Simulation summary

With DFT-PBEsol, we obtain for V4SnN2O (P-6m2) a single-crystal elastic constant C33 of 327.1 GPa, a single-crystal elastic constant C44 of 58.97 GPa, a Poisson's ratio (Hill) of 0.402, a longitudinal wave speed cL in a polycrystal of 6.109 km/s, a transverse wave speed cT in a polycrystalline solid of 2.473 km/s and an elastic-constant Debye temperature TD of 376.3 K. Calculations on Li5AgH4At2 (C222) with optB88-vdW yield a hole effective mass (harmonic mean over directions) of 0.503 m_0. With mBEEF, we obtain for SrCaBiBr (R3m) a ΔEf of -1.46 eV per atom. With PET-OMAD-S (machine-learned potential), we obtain for Al6P2AsSb3 (P3m1) ((11-20) plane strained biaxially by +3%) (remark: without LO-TO splitting) a maximum zone-center phonon frequency (no LO-TO splitting) of 390 cm⁻¹. With DFT-PBEsol, we obtain for Lu2PtAl (Amm2) a ΔEf of -0.79 eV per atom. With DFT-r2SCAN, we obtain for ordered Zn0.25Cd0.75Sb2 (P1) a conduction-band effective mass of 0.16 m_0. With DFT (LDA), we obtain for ScTaO4 (I-4m2) a lowest optical phonon frequency at Γ (imaginary shown as negative) of 113.2 cm⁻¹. With DFT-r2SCAN, we obtain for IrIn6 (P4/mmm) (at p = 4 GPa) a unit-cell edge length a of 4.525 Å, a length of lattice vector c of 7.763 Å, a calculated density of 9.203 g/cm3, an average nearest-neighbor distance ⟨dNN⟩ of 2.866 Å, a smallest first-neighbour distance of indium of 2.732 Å and a longest In–X distance (X = first-shell neighbor) of 3.263 Å. With DFT-PBEsol, we obtain for MgSc2SeS2Te (P1) a lowest optical phonon frequency at Γ (imaginary shown as negative) of 53.81 cm⁻¹, an orientationally averaged electronic relative permittivity εr,∞ of 5.755 and a static refractive index n(0) averaged over directions of 2.399. Calculations on ZnCd2HgSe4 (Cm) with r2SCAN+SOC yield a hole effective mass (harmonic mean over directions) of 0.174 m_0 and an enthalpy of mixing ΔH_mix from the Cm end members CdHgSe2 and ZnCdSe2 of 5.938 meV atom⁻¹. With HSE03+SOC, we obtain for Sc2SiTe (R-3m) ((10-10) plane strained biaxially by +1%) a mean density of states in a window of roughly ±0.2 eV centred on EF of 0.133 states/eV per atom, an elastic strain energy of 1.915 meV atom⁻¹ and a half-trace of the in-plane stress tensor (compression negative) of 1.318 GPa. With WC, we obtain for ZrTi2Al4 (I4/mmm) a mean density of states in a window of roughly ±0.2 eV centred on EF of 0.772 states/eV per atom. With DFT-PBEsol, we obtain for Ba3As3P3N8O6 (P1) (remark: doubtful: the cell isn't fully relaxed) a hole effective mass (harmonic mean over directions) of 1.831 m_0, a Hill shear modulus of 43.40 GPa, a VRH Young's modulus of 110.1 GPa, a highest Gamma-point phonon wavenumber of the calculated cell of 1145 cm⁻¹, an enthalpy of mixing ΔH_mix from the P-3 end members Ba3P6N8O6 and Ba3As6N8O6 of -0.335 meV atom⁻¹ and a Poisson's ratio (Hill) of 0.268. Calculations on In2SnPb (F222) with WC yield a mean density of states in a window of roughly ±0.4 eV centred on EF of 0.494 states/eV per atom. Calculations on alpha-Ge3N4 (+2.4% [11-20] uniaxial strain, lateral dimensions fixed) with DFT-r2SCAN yield a lowest optical phonon frequency at Γ (imaginary shown as negative) of 119.3 cm⁻¹, an orientationally averaged electronic relative permittivity εr,∞ of 4.879 and a static refractive index n(0) averaged over directions of 2.209. When unstrained Ge3N4 (Fd-3m) is measured, the refractive index is 2.4 (Brillouin scattering combined with laser ultrasonics). With DFT-PBEsol, we obtain for ordered Cd0.5Mg0.5S (P4/mmm) a ΔEf of -1.01 eV per atom. With r2SCAN+D3(BJ), we obtain for Sb3AsS2Se4 (Cm) a conduction-band effective mass of 0.63 m_0. With rVV10, we obtain for Zr2SSeTe2 (P3m1) (+1.6% [11-20] uniaxial strain, lateral dimensions fixed) a theoretical energy band gap of 0.00 eV. Calculations on Hf3SnO8 (I-42m) ((001) plane strained biaxially by +1.2%) with DFT-PBEsol yield an elastic strain energy of 5.196 meV atom⁻¹ and a half-trace of the in-plane stress tensor (compression negative) of 6.141 GPa. Calculations on FeMg2 (Cmcm) with DFT-PBEsol yield a volume of 17.0 Å^3/atom. Calculations on Ca2NiP (Amm2) with DFT-HSE06 (remark: doubtful: it includes the strain energy of another functional's geometry) yield a ΔEf of -0.72 eV per atom. With DFT-HSE06, we obtain for Na2ScF5 (Immm) (at p = 6 GPa) a unit-cell edge length a of 3.903 Å, a unit-cell edge length b of 5.314 Å, a length of lattice vector c of 10.15 Å, a calculated density of 2.932 g/cm3, an average nearest-neighbor distance ⟨dNN⟩ of 2.045 Å and an avg. NN distance at the Na site (9 neighbors) of 2.636 Å. With PET-OMat-S (machine-learned potential), we obtain for Ca2PdNiZn (Imm2) (+3% biaxial strain in the (001) plane, other dimensions held) an elastic strain energy of 13.45 meV atom⁻¹ and a half-trace of the in-plane stress tensor (compression negative) of 3.270 GPa. Calculations on La3LuO6 (P3m1) (+3.6% uniaxial strain along [0001]) with DFT-r2SCAN yield a lowest optical phonon frequency at Γ (imaginary shown as negative) of 51.42 cm⁻¹, an orientationally averaged electronic relative permittivity εr,∞ of 4.371, a static refractive index n(0) averaged over directions of 2.091 and a refractive index difference ne − no of -0.052.